DFT results

With hybrid DFT (HSE06), we obtain for monoclinic Al2As3Ga2Sb (space group C2, monoclinic) a theoretical E_g (direct) of 1.522 eV. With DFT (PBEsol), we obtain for rutile TaO2 (space group P42/mnm) a frequency of the lowest Γ-point optical mode (negative values denote imaginary frequencies) of 102.5 1/cm. Calculations on monoclinic Bi3Br2ISr6 (space group C2/m, monoclinic) ((001) plane strained biaxially by +4.5%, remaining dimensions unchanged) with hybrid DFT (HSE06) yield a mean NN distance of 3.424 angstrom, a d_min(Sr–first shell) of 3.343 angstrom and a maximum first-shell bond length around strontium of 3.697 angstrom. Calculations on cubic Fe (iron) (space group Fm-3m, cubic) with PET-OMAD-S (machine-learned potential) yield an incompressibility of 300 GPa. As measured, Fe (Im-3m) has a bulk modulus of 168 GPa. With DFT (PBEsol), we obtain for monoclinic La2NaRbTe4 (space group P2/m, monoclinic) a theoretical band-gap energy of 1.5 eV. Calculations on Zr2Ta2CN (space group P2/m) with hybrid DFT (HSE06) yield a ΔE_f of -1.0 eV atom⁻¹. Calculations on LaAlTe2 (space group Pm) (-3.6% uniaxial strain along [001], other dimensions held) with r²SCAN+SOC yield an energy relative to the unstrained structure of 14.21 meV/atom and a tension-positive uniaxial stress of -4.452 GPa. Calculations on tetragonal AuSi2Ti (space group P4/mmm, tetragonal) (at the lattice parameters of TiAuAl2) with DFT (r2SCAN) yield a ρλ perpendicular to the c-axis of 11.53 10⁻¹⁶ Ω m² and a ρ × λ parallel to the c axis of 9.858 10⁻¹⁶ Ω m². With WC, we obtain for orthorhombic B2CrFe (space group Amm2, orthorhombic) a D(E) averaged from about 0.2 eV below to about 0.2 eV above E_F of 0.684 states/eV per atom, a Fermi-surface average of v_F of 2.570 10⁵ m/s, a spin polarisation of the electronic states near the Fermi level of -2.51 % and a largest single-site spin moment (m_max) of 1.576 μ_B. Calculations on trigonal In2N6Sc3Y (space group P3m1, trigonal) with DFT (r2SCAN) (remark: without LO-TO splitting) yield a maximum zone-center phonon frequency (no LO-TO splitting) of 636 1/cm. Calculations on monoclinic In3MgSr2 (space group Cm, monoclinic) with OFR2 yield a theoretical band-gap energy of 0.0 eV. With DFT (r2SCAN), we obtain for rhombohedral GePb2Si2 (space group R-3m, rhombohedral) a D(E) averaged from about 0.2 eV below to about 0.2 eV above E_F of 0.281 states/eV per atom.